Simulation summary

When pseudobrookite magnesium dititanate is calculated with DFT-PBE, the lattice parameter a is 3.753 Å, the b-axis length is 9.816 Å, the unit-cell edge length c is 10.12 Å, the density is 3.562 g cm⁻³, the ⟨dNN⟩ is 1.899 Å and the minimum atomic pair distance r_min is 1.811 Å. As measured, it has a = 3.739, b = 9.719, c = 10.016 Å (powder XRD, on the paper's own axes) and a density of 3.66 g/cm³.
When a sheet of rhombohedral Sb2Se2Te [R3m] (3-layer slab) is calculated with PET-OMat-S+D3(BJ) (machine-learned potential), the cleavage energy is 0.4 J/m².
When a neutral B_i center in yuanjiangite (AuSn) (32 atoms/cell) is calculated with r2SCAN+rVV10, the electronic density of states near the Fermi level (within about 0.4 eV) is 0.361 states/eV per atom.
We ran DFT (LDA) on orthorhombic ZnCdTe2 [Pmc2_1] (remark: doubtful: it includes the strain energy of another functional's geometry) and found that its E_mix (ref. CdTe and ZnTe, both P63mc) is 6.746 meV atom⁻¹.